Calculated properties

1. ordered Sc0.4In0.2Al0.4N (R-3m, No. 166), uniaxial [0001] strain of -1%: DFT (PBEsol) E_strain 1.390 meV per atom, uniaxial stress (+ tensile, − compressive) -4.185 GPa
2. VSr2ScO6 (P4/mmm, No. 123), at a pressure of 6 GPa: DFT (PBEsol) density of states N(E) averaged over approximately E_F ± 0.2 eV 0.116 states/eV per atom
3. AuCaAs (P63/mmc, No. 194), biaxially strained by +2% in the (10-10) plane: DFT (PBEsol) volume 22.4 A^3/atom
4. ordered YSc0.75Al0.25N2 (P2/m, No. 10): PET-OMat-S (machine-learned potential) E_f -1.67 eV/atom
5. CoPd (R-3m, No. 166), biaxially strained by -2.25% in the (0001) plane: DFT (PBEsol) (remark: not the ground state) a 2.585 Å, lattice constant c 12.84 Å, ρ_calc 11.08 g/cm^3, mean nearest-neighbour distance 2.585 Å, shortest Co–neighbor distance in the first coordination shell 2.585 Å, maximum first-shell bond length around cobalt 2.609 Å
6. CaLaNi2O6 (Fm-3m): MACE-MPA-0 (machine-learned potential) lowest zone-center optical phonon frequency (negative if imaginary) -189.6 1/cm
7. AlW3C2 (P63/mmc, No. 194): PET-OMat-S (machine-learned potential) shear modulus (VRH average) 101.8 GPa, Young's modulus (Voigt–Reuss–Hill average) 266.4 GPa, elastic tensor component C11 356.2 GPa, elastic tensor component C12 140.0 GPa, elastic tensor component C13 190.7 GPa, elastic tensor component C33 326.2 GPa
8. NbGaNa8O8 (C2/m, No. 12): DFT (PBE) ρ_calc 2.797 g/cm^3, mean nearest-neighbour distance 2.089 Å, a 11.64 Å, b lattice parameter 4.169 Å, lattice constant c 11.62 Å, β angle of the conventional unit cell 90.55 °
9. BN (boron nitride) (P-6m2, No. 187): rVV10 volume 9.1 A^3/atom [measured: BN (F-43m): volume 5.91 Å³/atom (diffraction)]
10. Cr2Se3 (chromium sesquiselenide) (R-3, No. 148): SCAN largest atomic spin magnetic moment 2.870 μ_B [measured: ordered moment 2.6 μB (for Cr, 6.5 K, quoted from the magnetic structure study of Adachi et al.)]
11. ordered MgSn0.5Si0.5O3 (R3, No. 146), biaxially strained by +3% in the (0001) plane: DFT (r2SCAN) calculated min. direct gap 3.882 eV
12. Sn2CGe (Pmm2, No. 25): DFT (PBEsol) (remark: doubtful: it relaxed to a cell whose proportions differ from the given one's by over 8%) volume 21.0 A^3/atom
13. Zn3Ag3Ge2 (Pmm2, No. 25), biaxially strained by +1.6% in the (001) plane: DFT (r2SCAN) density of states N(E) averaged over approximately E_F ± 0.2 eV 0.324 states/eV per atom, direction-averaged in-plane stress σ_ip (positive for tension) 0.966 GPa
14. Co3Ir (Cmmm, No. 65), biaxially strained by -3% in the (001) plane: DFT (PBEsol) a 4.912 Å, b lattice parameter 6.864 Å, lattice constant c 2.612 Å, ρ_calc 13.91 g/cm^3, mean nearest-neighbour distance 2.456 Å, shortest Ir–neighbor distance in the first coordination shell 2.456 Å
15. Al2BiScO6 (R3, No. 146), uniaxial [0001] strain of -1.6%: DFT (PBE) strain averaged over the two transverse directions 0.249 %
16. ordered PdGe0.5Si0.5 (P21, No. 4), biaxially strained by -2.4% in the (001) plane: DFT (PBEsol) a 4.843 Å, b lattice parameter 4.606 Å, lattice constant c 5.390 Å, ρ_calc 8.696 g/cm^3, mean nearest-neighbour distance 2.460 Å, shortest Pd–neighbor distance in the first coordination shell 2.403 Å